DFT results

[r2SCAN meta-GGA] cubic TaRu₃C (110) surface [#221]: surface energy per unit area = 2.17 J/m²
[r2SCAN with the coupling to phonons] orthorhombic V₅WSi₂ [#31]: r2SCAN Sommerfeld coefficient = 66.67 mJ/(mol K²)
[r2SCAN meta-GGA] tetragonal Sc₃C₄ [#85]: K0 = 141 GPa; vs experiment: Sc3C4 (P4/mnc): bulk modulus = 144 GPa
[r2SCAN meta-GGA] rhombohedral K₄MgBi₂ [#166]: elastic shear modulus = 5 GPa, Young's modulus E = 14 GPa
[Boltzmann equation in the hybrid HSE06] orthorhombic ZnGa₂GeN₄ [#31], temperature: 300: mean phonon thermal conductivity at 300 K from Boltzmann transport with the HSE06 hybrid functional = 92.74 W/(m·K), lowest directional lattice thermal conductivity at 300 K from the Boltzmann transport equation with HSE06 = 90.18 W/(m·K), κL,max/κL,min at 300 K (HSE06, BTE) = 1.06, average fractional linewidth Γ/ω at T = 300 K from the HSE06 phonon BTE = 0.45 %, HSE06 BTE fraction of phonon thermal conductivity arising from intermode tunneling at 300 K = 0.25 %
[HSE06 hybrid DFT] rhombohedral CdMn₅Al₄As₄Se₆ [#160]: computed minimum vertical gap between the valence and conduction bands = 0.86 eV
[r2SCAN meta-GGA] tetragonal BaLa₂MnSeS₄ [#140]: total magnetic moment per atom = 0.00 μ_B/atom
[r2SCAN meta-GGA] PdAl2O4 [I-42d], (100) surface: ionization potential (IP) = 5.96 eV
[a fit to the RPA's screening (on r2SCAN's bands)] Sc2O3 [R-3c]: inverse screening length μ = 1.46 Å⁻¹
[r2SCAN meta-GGA] rhombohedral SrBi₆S₄ [#166]: K0 = 29 GPa
[HSE06 hybrid DFT] trigonal SrMgZnN₂ [#164]: computed E_gap = 2.00 eV
[r2SCAN+U] orthorhombic RaCr₂VO₆ [#36], temperature: 300 (remark: without scattering by spins): r2SCAN+U Boltzmann-transport lattice thermal conductivity κl along the highest-κ direction at 300 K = 11.89 W/(m·K), average lattice thermal conductivity of the isotopically pure crystal at 300 K (BTE, r2SCAN+U) = 8.78 W/(m·K), lattice thermal conductivity along the a axis at 300 K from the Boltzmann transport equation with r2SCAN+U = 11.89 W/(m·K), κ_lat,b (300 K, BTE, r²SCAN+U) = 11.10 W/(m·K), r²SCAN+U Boltzmann transport lattice thermal conductivity κ_lat along [001] at 300 K = 3.23 W/(m·K)
[Boltzmann equation in r2SCAN] tetragonal Cu₂CdO₄ [#88], temperature: 300: directionally averaged lattice thermal conductivity κL at 300 K from the r2SCAN phonon BTE = 9.09 W/(m·K), κ_lat along the lowest-conductivity axis (T = 300 K, BTE, r²SCAN) = 8.34 W/(m·K), highest-to-lowest directional ratio of lattice thermal conductivity κl at 300 K obtained by solving the BTE with r2SCAN force constants = 1.27, average phonon broadening relative to mode frequency at 300 K from the BTE with the r2SCAN functional = 1.45 %, proportion of κL due to wave-like phonon tunnelling at 300 K (Boltzmann equation, r2SCAN) = 3.83 %
[r2SCAN meta-GGA] orthorhombic ZnBe₂O₃ [#44]: total magnetic moment per atom = 0.00 μ_B/atom
[r2SCAN meta-GGA] monoclinic Sr₃Eu₃Mg₂Si₄O₁₆ [#13], temperature: 300 (remark: without scattering by spins): isotopically pure average lattice thermal conductivity at 300 K (r2SCAN, BTE) = 1.31 W/(m·K)
[r2SCAN+U] monoclinic TaMoO₄ [#13]: elastic shear modulus = 76 GPa, Young's modulus E = 204 GPa
[a fit to the RPA's screening (on r2SCAN's bands)] monoclinic Tl₂LaSbS₄ [#5]: inverse screening length μ = 1.20 Å⁻¹
[r2SCAN meta-GGA] Na4ZnP2 [R-3m]: K0 = 27 GPa
[DFT (PBEsol)] LiYSi [P63/mmc], (10-12) surface: surface energy per unit area = 1.23 J/m²
[r2SCAN+U] orthorhombic TlTiVO₅ [#33], temperature: 300: r²SCAN+U Boltzmann transport lattice thermal conductivity κ_lat along [001] at 300 K = 0.90 W/(m·K)
[Boltzmann equation in r2SCAN] α-Al₂O₃: proportion of κL due to wave-like phonon tunnelling at 300 K (Boltzmann equation, r2SCAN) = 1.71 %, highest-to-lowest directional ratio of lattice thermal conductivity κl at 300 K obtained by solving the BTE with r2SCAN force constants = 1.10, κ_lat along the lowest-conductivity axis (T = 300 K, BTE, r²SCAN) = 34.70 W/(m·K), average phonon broadening relative to mode frequency at 300 K from the BTE with the r2SCAN functional = 0.73 %, directionally averaged lattice thermal conductivity κL at 300 K from the r2SCAN phonon BTE = 35.88 W/(m·K), r2SCAN orientationally averaged lattice thermal conductivity κ_lat for 20 nm grains at 300 K = 12.7 W/(m·K); vs experiment: thermal conductivity = 40 W/(m K) (α, approximate)
[r2SCAN meta-GGA] monoclinic ZnAs₂: total magnetic moment per atom = 0.00 μ_B/atom
[r2SCAN meta-GGA] CuAu4Sn [R3]: cell volume per atom = 17.4 A^3/atom
[r2SCAN+rVV10] Au2NbIrTe4 [P2/m], no spin: ρ_calc = 8.92 g/cm³, cohesive energy (E_coh) = 4.02 eV per atom, DOS at the Fermi level = 0.636 per eV per atom
[DFT (PBEsol)] triclinic Zn(OH)₂·H₂O [#1]: K0 = 34 GPa
[r2SCAN meta-GGA] Be5Al3B4 [P-43m]: K0 = 146 GPa
[a calculation of effective masses (r2SCAN on HSE06's structure, without spin-orbit coupling)] trigonal Al₂OSe₂ [#164]: splitting between the spin-up and spin-down conduction band minima = 0.00 eV, vertical energy gap from the conduction band edge to the next band up = 0.70 eV, minimum VB1–VB2 splitting over states near the VBM = 0.00 eV, lowest hole effective mass in any crystal direction = 0.69 m₀, depth of the highest opposite-spin valence state below the valence band maximum = 0.00 eV, energy separation between the highest and second-highest valence bands at the VBM k-point = 0.00 eV
[r2SCAN+rVV10] rhombohedral ZnBe₂Se₃ [#160]: K0 = 75 GPa
[r2SCAN meta-GGA] orthorhombic NaTaO3 [Pnma], (100) surface: surface energy per unit area = 1.32 J/m²
[a learned potential, harmonic, on a structure that the potential relaxed and DFT didn't] NF3 [P213]: MLIP-predicted lowest ω_opt(Γ) (< 0 if imaginary) = 21 cm-1, highest zone-centre mode wavenumber from an ML force field neglecting LO/TO splitting = 1050 cm-1, minimum phonon frequency over cell-doubling q-points with a machine-learned interatomic potential (negative values denote imaginary frequencies) = 11 cm-1, most negative phonon frequency (MLIP, 0 if no imaginary modes) = 0 cm-1, upper limit of the phonon spectrum predicted by an ML potential = 1054 cm-1, MLIP-predicted mean phonon wavenumber = 401 cm-1
[r2SCAN meta-GGA] orthorhombic Cu₂SiTe₃ (010) surface [#58]: ionization potential (IP) = 4.81 eV
[r2SCAN+rVV10] orthorhombic GeOsS [#31]: total magnetic moment per atom = 0.00 μ_B/atom